Calculated properties

Mg2Ir12Si7 (P-6) was studied in r²SCAN, where its volume per atom equals 15 Å3/atom.
Th2Cu2Sn(110) (P4/mbm) was studied in r²SCAN+rVV10, where its surface energy γ equals 1.5 J m⁻².
Within GW (G₀W₀@HSE06), MgZn3Te4 (I-42m) is found to have a calculated bandgap of 3.0 eV. In the lab, MgZn3Te4 (alloy, F-43m) shows a band gap of 2.4 eV (UV-vis-NIR transmittance).
Within r²SCAN, Sc3Mn4Ge4 (Immm) is found to have a magnetic moment per atom of 0.0 μ_B/atom.
Within the RPA on formation and cohesion (on r²SCAN's orbitals), gupeiite (Fe3Si) is found to have an E_coh (RPA) of 4.54 eV per atom and a RPA formation energy of -0.262 eV per atom. Experimentally, Fe3Si (Fm-3m) has a formation enthalpy of -0.243 eV/atom (298 K).
Within r²SCAN, Th3Si2(211) (P4/mbm) is found to have an electron work function of 3.2 eV.
Within r²SCAN+rVV10, AuCl(001) (I4_1/amd) is found to have an ionisation energy of 6.1 eV.
Within r²SCAN+rVV10, RbMgI3 (P63/mmc) is found to have a density of 4.17 g/cm3, an E_hull (compound itself excluded from the hull) of 26 meV atom⁻¹ and a cohesive energy of 2.81 eV per atom.
Ti2Sn3O10 (Cmm2) was studied in HSE, where its calculated bandgap equals 3.6 eV.
LaCo3GeC (P6/mmm) was studied in r²SCAN, where its B_0 equals 155 GPa.
Sr(SCN)2 (C2/c) was studied in the RPA on formation and cohesion (on r²SCAN's orbitals), where its E_coh (RPA) equals 4.94 eV per atom and its RPA formation energy equals -0.54 eV per atom.
ZnAs2 (P2_1/c) was studied in r²SCAN, where its magnetic moment per atom equals 0.0 μ_B/atom.
Fe2Al4O9 (P-3c1) was studied in HSE, where its calculated bandgap equals 3.9 eV.
Within r²SCAN, Cs2Pd3 (R-3m) is found to have a volume per atom of 34 Å3/atom.
FeUO4(101) (Pbcn) was studied in r²SCAN, where its surface energy γ equals 1.1 J m⁻².
RbHCl2 (I4/mcm) was studied in r²SCAN, where its E_f equals -1.5 eV per atom.
Within r²SCAN+rVV10, KLi2Sb (Pmmn) is found to have an E_f of -0.7 eV per atom.
Within r²SCAN+rVV10, Cs2Sr3Br8 (C2/m) is found to have a magnetic moment per atom of 0.0 μ_B/atom.
Within r²SCAN, AuAl (Pnma) is found to have a magnetic moment per atom of 0.0 μ_B/atom.
Within r²SCAN, Ag2Au2In(22-1) (C2/c) is found to have an electron work function of 4.5 eV.
Within r²SCAN, L12 Fe3Ga(110) is found to have a surface energy γ of 2.3 J m⁻².
Within TASK, SrIn2O4 (Pnma) is found to have a calculated E_g^dir − E_g (TASK) of 0.06 eV.
Within HSE, Mn2SbO2(AsO4) (Pnma) is found to have a calculated bandgap of 3.6 eV.
monoclinic Cu2GeS3 was studied in r²SCANh, where its calculated minimum direct band gap equals 1.16 eV, its density equals 4.48 g/cm3 and its E_hull (compound itself excluded from the hull) equals -8 meV atom⁻¹. In the lab, Cu2GeS3 (Cc) shows a band gap of 1.65 eV (powder, 295 K, quantum-efficiency edge) and a density of 4.36 g/cm³.